Computed values

Task: estimate the GFN1-xTB (tight binding) result for a neutral Se interstitial in hexagonal NbWSe4 (niobium tungsten selenide) [P-6m2, No. 187] (supercell of 54 atoms).
Answer: D(E) averaged from about 0.4 eV below to about 0.4 eV above EF 0.468 states/eV per atom

Task: estimate the WC result for the (111) surface of Au [Fm-3m] (12.0 Å film).
Answer: D(E) averaged from about 0.2 eV below to about 0.2 eV above EF 0.318 states/eV per atom

Q: What does rev-vdW-DF2 give for the (100) surface of tetragonal Ag2HgSiTe4 [I-42m, No. 121] (9.4 Å thick film) (remark: doubtful: it includes the strain energy of another functional's geometry)?
A: The specific surface energy is 0.48 J/m2.

Q: What does PBEsol give for the (11-20) surface of hexagonal LuThAl6 intermetallic [P-6m2, No. 187] (9.4 Å thick film)?
A: The D(E) averaged from about 0.2 eV below to about 0.2 eV above EF is 0.534 states/eV per atom.

Q: What does PET-OMAD-S+D3(BJ) (machine-learned potential) give for a substitutional Si impurity at the In site in trigonal ordered In0.5Al0.5N [P3m1, No. 156] (on 1 of 9 sublattice sites)?
A: The substitution energy E_sub is -3.45 eV.

Q: What does BLYP give for the (100) surface of orthorhombic W2MoSi6 (tungsten molybdenum silicide) [Fmmm, No. 69] (9.1 Å thick film)?
A: The D(E) averaged from about 0.2 eV below to about 0.2 eV above EF is 0.512 states/eV per atom.

Q: What does PBE give for the (001) surface of cubic MgO (magnesium oxide) [Fm-3m, No. 225] (17.0 Å thick film)?
A: The E_vac − E_CBM is 1.62 eV.
When MgO (Fm-3m) is measured, the electron affinity is 0.85 eV.

Task: estimate the r2SCAN+D3(BJ) result for the (0001) surface of 4H hexagonal Ag (11.7 Å thick film) (remark: doubtful: it includes the strain energy of another functional's geometry).
Answer: specific surface energy 1.29 J/m2
Experimentally, Ag (Fm-3m) has a mean surface energy of 1.1 J/m².

Q: What does PET-OMat-S (machine-learned potential) give for monoclinic RuIr5 intermetallic [C2/m, No. 12]?
A: The V/N is 14.4 Å^3/atom.

Task: estimate the PBEsol result for the (010) surface of orthorhombic PtNiGe2 (platinum nickel germanide) [Pmc2_1, No. 26] (6.0 Å thick film).
Answer: D(E) averaged from about 0.2 eV below to about 0.2 eV above EF 0.622 states/eV per atom

Task: estimate the mBJ result for a substitutional N impurity at the O site (site 5 of 6) in monoclinic La3YO6 (lanthanum yttrium oxide) [Cm, No. 8] (8.33% N doping).
Answer: computed E_LUMO − E_HOMO 2.303 eV

Q: What does LDA give for a neutral Ga interstitial in rhombohedral Sc2InGaO6 (scandium indium gallium oxide) [R3, No. 146] (40-atom cell, μi = μi(pure element)) (remark: doubtful: it includes the strain energy of another functional's geometry)?
A: The defect formation enthalpy ΔHf is 4.80 eV.

Q: What does HSE06 give for the (110) surface of zinc-blende InAs [F-43m, No. 216] (8.6 Å thick film)?
A: The ionization potential (IP) is 5.28 eV.
Measurements on it find an ionisation energy of 5.42 eV ((110) face).

Q: What does PBE give for the (11-20) surface of rhombohedral RuIr intermetallic [R-3m, No. 166] (9.5 Å thick film)?
A: The D(E) averaged from about 0.2 eV below to about 0.2 eV above EF is 1.300 states/eV per atom.

Task: estimate the WC result for the (11-20) surface of rhombohedral Li4Mg2AuGa intermetallic [R3m, No. 160] (4.6 Å thick film) (remark: doubtful: it includes the strain energy of another functional's geometry).
Answer: specific surface energy 0.85 J/m2

Q: What does MACE-MPA-0 (machine-learned potential) give for the (10-10) surface of C14 YOs2 (4.5 Å thick film)?
A: The specific surface energy is 1.90 J/m2.